[DFT (PBEsol)] hafnium silicate [Pmn2₁]: unit-cell edge length a = 2.980 angstrom, unit-cell parameter b = 9.139 angstrom, c-axis length = 4.457 angstrom
[DFT (PBE)] Heusler LuCu₂In [Fm-3m], silver-for-copper substitution (AgCu), doped with 12.5% silver: unit-cell edge length a = 6.627 angstrom, mean distance between the dopant and its 8 nearest neighbours = 2.916 angstrom, relative variation of the volume per atom = 2.533 %
[MACE-MPA-0 (machine-learned potential)] Lu2LaYB16 [Pm]: volume per atom = 10.2 Å3/atom
[PET-OMAD-S (machine-learned potential)] WMoSi4 [Cmmm], (100) surface, 6.8 Å film: specific surface energy = 2.26 J/m²
[DFT (PBE)] GeSi₂ (11-20) surface [P3m1], H-terminated 5.9 Å slab: centre-to-centre vertical distance between the film's highest and lowest atoms other than hydrogen = 3.921 angstrom, smallest separation between two non-hydrogen atoms = 2.355 angstrom
[RPBE] Sc3InGa2N6 [Cm]: calculated largest energy gap near the Fermi level = 1.441 eV, calculated ε(lowest unoccupied) − ε(highest occupied) = 1.441 eV
[DFT (LDA)] W₂S₃Se [P3m1], neutral antisite tungsten on the selenium sublattice (WSe), 24-site supercell (remark: doubtful: the moment doesn't fit the electron count, so bands are partly filled on this k-mesh): cell spin magnetic moment = 1.701 μ_B, maximum spin magnetic moment on a single atom = 0.918 μ_B
[DFT (PBE)] AuCuSnBi [P3m1], neutral Cu vacancy, 36-atom cell: average outward movement of the atoms coordinating the defect site = -0.054 angstrom, maximum host-atom displacement = 0.165 angstrom
[r²SCAN+D3(BJ)] Zr₃Si [P4₂/n]: E_f = -0.63 eV/atom [experimental value: formation enthalpy = -52 kcal/mol, or -0.564 eV/atom (single crystal, 298.15 K)]
[DFT (PBEsol)] GeSi₂N₄ [Pm]: calculated electronic band gap = 3.61 eV
[DFT (PBEsol)] ScAlN₂ (110) surface [P4/mmm], slab thickness = 12.9 Å: IP = 3.68 eV
[DFT (PBEsol)] MgCd₂ZnS₄ [P3m1], neutral antisite cadmium on the zinc sublattice (CdZn), (0001)-oriented, in-plane biaxial strain of +0.5%, supercell size 32 atoms: average outward movement of the atoms coordinating the defect site = 0.138 angstrom, maximum host-atom displacement = 0.155 angstrom
[PBE0@PBE] MgZnCl4 [P-4m2], Se substituting for Cl (next to 2 Zn), 12.5% Se: calculated ε(lowest unoccupied) − ε(highest occupied) = 2.799 eV, cell spin magnetic moment = 1 μ_B, maximum spin magnetic moment on a single atom = 0.375 μ_B
[WC] SnSiO₄ [P2₁], phosphorus-for-oxygen substitution (PO) (site 7 of 8), 1 out of 16: cell spin magnetic moment = 1 μ_B, maximum spin magnetic moment on a single atom = 0.313 μ_B
[DFT (r2SCAN)] TiCrO4 [Pmn21], (100) surface, 4.4 Å film: net magnetization = 0.33 μ_B/atom
[DFT (PBEsol)] Hf₆O [P-31c], phosphorus-for-oxygen substitution (PO), 1 out of 6: D(E) averaged from about 0.4 eV below to about 0.4 eV above E_F = 0.609 states/eV per atom
[DFT (PBEsol)] Y₃Hf₃CoHg₂ [Amm2], neutral antisite yttrium on the mercury sublattice (YHg), 27-atom cell, μ_i = μ_i(pure element): defect formation enthalpy ΔH_f = 1.35 eV
[DFT (PBEsol)] zinc-blende CdTe [F-43m], (110) surface, 6.9 Å film: calculated electronic band gap = 1.52 eV [experimental value: bulk CdTe (F-43m): band gap = 1.56 eV (bulk)]
[vdW-DF-cx] B2 FeCo [Pm-3m]: net magnetization = 2.24 μ_B/atom [experimental value: saturation moment per atom = 2.42 μB (magnetization)]
[PET-OMat-S+D3(BJ) (machine-learned potential)] BiSbS₃ [Cm]: E_f = -0.37 eV/atom
[DFT (PBEsol)] Fe₂Ni [P-3m1]: volume per atom = 11.0 Å3/atom
[DFT (PBE)] bcc iron (110) surface [Im-3m], slab thickness = 9.9 Å: net magnetization = 2.28 μ_B/atom
[PET-OMAD-S (machine-learned potential)] B₁₂P₆As₃BiSb₂ [Pm]: E_f = -0.01 eV/atom
[DFT (PBE)] silicon carbide [P3m1], boron-for-carbon substitution (BC) (site 5 of 5), 1 out of 20: calculated largest energy gap near the Fermi level = 1.099 eV, calculated ε(lowest unoccupied) − ε(highest occupied) = 0.000 eV [experimental value: undoped SiC (phase not stated): band gap = 2.3 eV (298 K, one of two polymorphs)]
[DFT (PBEsol)] yttrium niobate [P2₁], neutral oxygen monovacancy (VO) (site 4 of 4), 24-site supercell: average outward movement of the atoms coordinating the defect site = 0.022 angstrom, maximum host-atom displacement = 0.091 angstrom
[DFT (PBEsol)] Mg₂Zn₂S₃Se [P3m1], neutral antisite selenium on the sulfur sublattice (SeS) (next to 3 Mg and 1 Zn), 32-atom cell, μ_i = μ_i(pure element): defect formation enthalpy ΔH_f = 0.51 eV
[DFT (PBEsol)] PbGe2Si3C6 [P31m]: K_0 = 186 GPa
[vdW-DF-C09] NiAs-type nickel(II) sulfide (10-10) surface, slab thickness = 11.8 Å: work function = 5.29 eV
[DFT (r2SCAN)] Ta2WMo2 [Fmmm], (010) surface, 6.8 Å film: D(E) averaged from about 0.2 eV below to about 0.2 eV above E_F = 0.937 states/eV per atom
[PET-OMat-S (machine-learned potential)] PdNiSi2 [Pmn21] (remark: without LO-TO splitting): highest-frequency Γ mode without LO–TO splitting = 415 1/cm
[DFT (PBE)] α-quartz silica (0001) surface [P3₂21], slab thickness = 9.1 Å: CBM depth below vacuum = 4.21 eV [experimental value: SiO2 (phase not stated): electron affinity = 0.9 eV]
[DFT (LDA)] HfZrN₂ [P4/mmm] (remark: doubtful: it includes the strain energy of another functional's geometry): formation energy referenced to the Fm-3m phases of ZrN and HfN = -0.686 meV/atom